Computed values

We ran r2SCAN+rVV10 on CaSc2Te4 in I422 and found that its formation energy is -1.28 eV atom⁻¹.
When Cd$_3$ZnS$_3$Te in P3m1 (at 1 GPa) is calculated with PET-OMAD-S (machine-learned potential), the V/N is 25.0 Å³/atom.
We ran HSE06+D3(BJ) on CAl$_4$F$_6$O in R3m and found that its formation energy is -2.01 eV atom⁻¹.
We ran r2SCAN+D3(BJ) on C$_8$H$_{18}$N$_4$O$_6$ in P2$_1$/c (at 2 GPa) and found that its V/N is 7.3 Å³/atom. When C8H18N4O6 (P21/c) at ambient pressure is measured, the volume is 9.10 Å³/atom (300 K, diffraction).
When Sc2HfZr3Zn6 in I4mm (+2% biaxial strain in the (001) plane) is calculated with PET-OMat-S (machine-learned potential), the V/N is 18.8 Å³/atom.
When triclinic niobium trisulphide ([100]–[010] shear strain: +1.5%) is calculated with HSE06+D3, the calculated band gap is 1.17 eV. As measured, unstrained NbS3 (P-1) has a band gap of 1.0 eV (photoconduction edge).
When HoY$_2$O$_4$I in P4/mmm is calculated with mBEEF, the m$_h$* (harmonic average over directions) is 1.163 m0 and the maximum local spin moment is 3.835 μB.
When ZrTiPd$_2$Cu$_2$Al$_2$ in P-4m2 (under uniaxial strain of +0.75% in the [001] direction) is calculated with HSE06, the calculated band gap is 0.00 eV.
When InGaS$_2$Se in Cmc2$_1$ is calculated with rev-vdW-DF2, the electron band mass is 0.15 m0.
We ran DD-r2SCANH on Bi$_2$TeO$_6$ in Cmce and found that its strong-absorption edge at α = 10 × 10⁴ cm⁻¹ is 4.427 eV, its reflectance (589 nm) is 14.69 %, its real refractive index (589 nm) is 2.243, its 589 nm extinction coefficient is 0.000, its real refractive index (193 nm) is 3.047 and its 193 nm extinction coefficient is 0.871.
We ran MACE-MPA-0 (machine-learned potential) on PuO in R-3m (remark: doubtful) and found that its formation energy is -2.72 eV atom⁻¹.
When V$_2$Fe in I4/mmm is calculated with PET-OMat-S (machine-learned potential), the shear modulus (VRH average) is 77.51 GPa, the isotropic Young's modulus in the Voigt–Reuss–Hill (VRH) scheme is 205.7 GPa, the elastic constant C$_{11}$ is 291.2 GPa, the elastic constant C$_{12}$ is 172.9 GPa, the elastic constant C$_{13}$ is 133.4 GPa and the elastic constant C$_{33}$ is 320.6 GPa.
We ran r2SCAN on Sc$_3$Ga in Pm-3m and found that its formation energy is -0.34 eV atom⁻¹.
We ran BLYP on Pb2LaTaO6 in R-3 and found that its calculated band gap is 2.93 eV.
When urea (CH$_4$N$_2$O) in P-42$_1$m is calculated with HSE06+D3, the V/N is 8.9 Å³/atom. Measurements on it find a volume of 9.11 Å³/atom (293 K, diffraction).
When mercury dichloride in Pnma is calculated with r2SCAN+D4, the calculated band gap is 3.36 eV. Measurements on it find an optical gap of 4.45 eV (300 K, optical absorption edge).
When Mn$_3$Fe$_3$Pt$_2$Ni$_4$ in P2/m is calculated with PBEsol, the net magnetic moment μ is 1.83 μB per atom.
We ran PBEsol on Cs$_2$MnF$_5$ in P4/mmm ((001) plane strained biaxially by +1%) (remark: not the ground state) and found that its net magnetic moment μ is 0.50 μB per atom.
We ran PBEsol on TaW$_2$Rh in Fm-3m and found that its V/N is 15.7 Å³/atom.
We ran HSE06 on Sc$_4$As$_2$Se$_3$ in C2/m (under uniaxial strain of +1.5% in the [010] direction) and found that its V/N is 23.4 Å³/atom.
When tin monotelluride in I4/mmm is calculated with RPA@r2SCAN, the formation energy is -0.20 eV atom⁻¹. When SnTe (Fm-3m) is measured, the formation enthalpy is -61.3 kJ/mol (298 K).
We ran rev-vdW-DF2 on AlAsSiS in P3m1 and found that its min. optical phonon freq. at Γ (imag. as negative) is 79.53 cm⁻¹, its strong-absorption edge at α = 10 × 10⁴ cm⁻¹ is 2.413 eV, its reflectance (589 nm) is 32.52 %, its real refractive index (589 nm) is 3.639, its 589 nm extinction coefficient is 0.226 and its real refractive index (193 nm) is 1.571.
When SnZnS$_2$ in P6$_3$mc (with the lattice vectors of SnZnSe$_2$) is calculated with HSE06, the calculated band gap is 1.60 eV.
We ran BEEF-vdW on Li$_4$NpO$_5$ in I4/m and found that its bulk modulus K is 81 GPa.